CsEr5S8 (C2/m) by r²SCAN+rVV10 -> volume 26.0 Å³ per atom
La2NiRu2 (Immm) by r2SCAN -> volume 21.0 Å³ per atom
VCu2 (P6/mmm) by r2SCAN -> volume 12.2 Å³ per atom
Fr2LiSbBr6 (Fm-3m) by r²SCAN+rVV10 -> volume 33.7 Å³ per atom
CsGaCl3 (P-1) by r²SCAN+rVV10 -> volume 31.1 Å³ per atom
YIr2P (I41/amd) by r2SCAN -> volume 17.2 Å³ per atom
Ho8CoGa3 (P63mc) by r2SCAN -> volume 24.2 Å³ per atom
YNi2Si2 (P4/nmm) by r2SCAN -> volume 14.7 Å³ per atom [experiment: YNi2Si2 (I4/mmm): volume = 14.97 Å³/atom (diffraction)]
Na5LiCo2(CO3)2(PO4)2 (P1) by r²SCAN+U -> volume 11.3 Å³ per atom
Ca2ScPt4Ga3 (P-4m2) by r2SCAN -> volume 19.2 Å³ per atom
Cs4KCd3F12 (Im-3m) by r2SCAN -> volume 18.9 Å³ per atom
BaMg2As2 (I4/mmm) by r²SCAN+rVV10 -> volume 25.5 Å³ per atom
La6RuRh2Pt (R3) by r2SCAN -> volume 29.8 Å³ per atom
La2SiO4I2 (P-1) by r²SCAN+rVV10 -> volume 22.3 Å³ per atom
ZrTi2Ni9 (R-3m) by r2SCAN -> volume 11.9 Å³ per atom
C23H15NO (P-1) by r²SCAN+rVV10 -> volume 9.2 Å³ per atom
AgHgCdCl5 (C2/c) by r²SCAN+rVV10 -> volume 27.4 Å³ per atom
Ni2GaSi (P4/mmm) by r2SCAN -> volume 11.4 Å³ per atom
PtIn (C2/m) by r2SCAN -> volume 18.9 Å³ per atom
Tl2AgF7 (Cmmm) by r2SCAN -> volume 15.8 Å³ per atom
omega-Hf by r2SCAN -> volume 22.1 Å³ per atom [experiment: Hf (P63/mmc): volume = 22.38 Å³/atom (diffraction)]
Ba3SrPd (Pmn21) by r²SCAN+rVV10 -> volume 51.0 Å³ per atom
Rb3Au2TlBi2 (Pm) by r²SCAN+rVV10 -> volume 35.8 Å³ per atom
CoCu2Al8 (C2/m) by r2SCAN -> volume 14.8 Å³ per atom
MnGaSe3 (Pnma) by r2SCAN -> volume 24.6 Å³ per atom
Ir2WGa (P4/mmm) by r2SCAN -> volume 14.3 Å³ per atom
NaInAs2O7 (C2/c) by r2SCAN -> volume 13.4 Å³ per atom [experiment: volume = 13.10 Å³/atom (293 K, diffraction)]
Ti2PtIn (P4/mmm) by r2SCAN -> volume 17.1 Å³ per atom
Rb6PoO6 (R-3) by r2SCAN -> volume 21.4 Å³ per atom
C10H10MnN4O10 (P21/c) by r²SCAN+rVV10 -> volume 9.4 Å³ per atom
Li5Ni7O12 (C2) by r²SCAN+U -> volume 8.5 Å³ per atom
CaNiGeSi (Cmcm) by r2SCAN -> volume 17.3 Å³ per atom